DFT results

Task: estimate the r2SCAN+rVV10 result for stannite CuMn2InSe4 (+1% strain along the [110] axis, no transverse cell relaxation).
Answer: direction-averaged hole mass mh (harmonic mean) 1.547 m_0, max. atomic spin moment ms 4.344 μ_B, strain energy 0.648 meV/atom and applied uniaxial stress (σ > 0 for tension) 0.858 GPa

Q: What does hybrid DFT (HSE06) give for LiAlSiGeO6 (P2) (-0.5% biaxial strain in the (010) plane)?
A: The theoretical minimum vertical band gap is 6.465 eV, the direction-averaged hole mass mh (harmonic mean) is 2.392 m_0, the strain energy is 0.319 meV/atom and the mean in-plane stress σ∥ (positive = tensile) is -0.625 GPa.

Q: What does GAM give for MgGeS2 (P4/mmm)?
A: The theoretical minimum vertical band gap is 0.279 eV.

Q: What does HSE06+D3(BJ) give for tetragonal XeCl4 (I4/m, No. 87) (at a pressure of 4 GPa)?
A: The electron effective mass is 0.57 m_0.

Q: What does DFT (PBEsol) give for HP-clinoenstatite magnesium metasilicate ((100) in-plane biaxial strain of +2%)?
A: The median optical excitation energy is 11.98 eV, the strain energy is 4.899 meV/atom and the mean in-plane stress σ∥ (positive = tensile) is 3.766 GPa.

Q: What does DFT (r2SCAN) give for tetragonal Mo3Co4Ni5 (P4/mmm, No. 123)?
A: The lattice parameter a is 3.556 Å, the unit-cell parameter c is 10.89 Å, the mass density is 9.853 g/cm^3, the avg. NN distance rNN is 2.505 Å, the shortest Ni–neighbor distance in the first coordination shell is 2.515 Å and the longest Ni–X distance (X = first-shell neighbor) is 2.596 Å.

As measured, unstrained CdGeP2 (I-42d) has a volume of 22.15 Å³/atom (diffraction).
Task: estimate the DFT (PBEsol) result for chalcopyrite cadmium germanium diphosphide ((110) in-plane biaxial strain of +0.8%).
Answer: V/N 22.4 Å³ per atom

Q: What does PET-OMat-S (machine-learned potential) give for monoclinic LuMoO4 (C2/c, No. 15) (remark: without LO-TO splitting)?
A: The ω_max(Γ) is 731 cm-1.

Q: What does DFT (PBEsol) give for trigonal Sn5SiGe6 (P3m1, No. 156)?
A: The formation enthalpy is 0.06 eV per atom.

Q: What does DFT (PBEsol) give for tetragonal ErTi2Ga4 (I4/mmm, No. 139) ((001) in-plane biaxial strain of +1%) (remark: doubtful: the cell may not be fully relaxed)?
A: The mean in-plane stress σ∥ (positive = tensile) is 2.328 GPa.

Q: What does MGGAC give for hexagonal Ti3GaN2 (P6_3/mmc, No. 194)?
A: The theoretical energy gap is 0.00 eV.

Q: What does rev-vdW-DF2 give for BaSrBi4O8 (Cm)?
A: The formation enthalpy is -1.87 eV per atom.

Q: What does hybrid DFT (HSE06) give for CaRhO6Br (P312) (+2.4% biaxial strain in the (0001) plane)?
A: The out-of-plane strain normal to (0001) is -2.097 %.

Q: What does mBEEF give for orthorhombic Hf3GeO (Cmcm, No. 63) (-2.4% uniaxial deformation along [100])?
A: The theoretical energy gap is 0.00 eV.

Task: estimate the B1WC result for cubic Cs2LiYI6 (Fm-3m, No. 225).
Answer: V/N 41.0 Å³ per atom

Task: estimate the DFT (r2SCAN) result for Ta2Nb2CN3 (Cm) (-3% uniaxial strain along [100], other dimensions held).
Answer: avg. NN distance rNN 2.161 Å, shortest Ta–neighbor distance in the first coordination shell 2.150 Å and longest Ta–X distance (X = first-shell neighbor) 2.219 Å

Task: estimate the DFT (LDA) result for Na2AgRhCl6 (Fm-3m).
Answer: theoretical energy gap 0.40 eV

Task: estimate the DFT (r2SCAN) result for Pt2Ni (Cmcm) (on the lattice of Ir2Ni).
Answer: density of states within about 0.2 eV of the Fermi energy 0.977 states/eV per atom, DOS spin polarization near EF -54.93 %, shear modulus (VRH average) 112.5 GPa, aggregate Young's modulus Y (VRH) 303.3 GPa, max. atomic spin moment ms 0.928 μ_B and Poisson's ratio νH in the Hill approximation 0.348

Q: What does MACE-MPA-0 (machine-learned potential) give for stannite Cu2HgSiTe4?
A: The V/N is 29.1 Å³ per atom.

Q: What does SevenNet-l3i5+D3(BJ) (machine-learned potential) give for triclinic H2AlCl5 (P1, No. 1) (remark: without LO-TO splitting)?
A: The ω_max(Γ) is 2695 cm-1.

Task: estimate the r2SCAN+D3(BJ) result for VSb3Se8 (R-3m).
Answer: V/N 25.6 Å³ per atom

Q: What does DFT (r2SCAN) give for a two-dimensional crystal of stannic sulfide (under an in-plane biaxial strain of -1.2%)?
A: The CBM depth below vacuum is 5.08 eV.

Q: What does PBE0@PBE give for monoclinic Mg3Bi2S2Cl8 (C2/m, No. 12)?
A: The theoretical minimum vertical band gap is 3.767 eV.

Task: estimate the r2SCAN+SOC result for SnWS2Se2 (Pm) (at 4 GPa).
Answer: theoretical energy gap 0.00 eV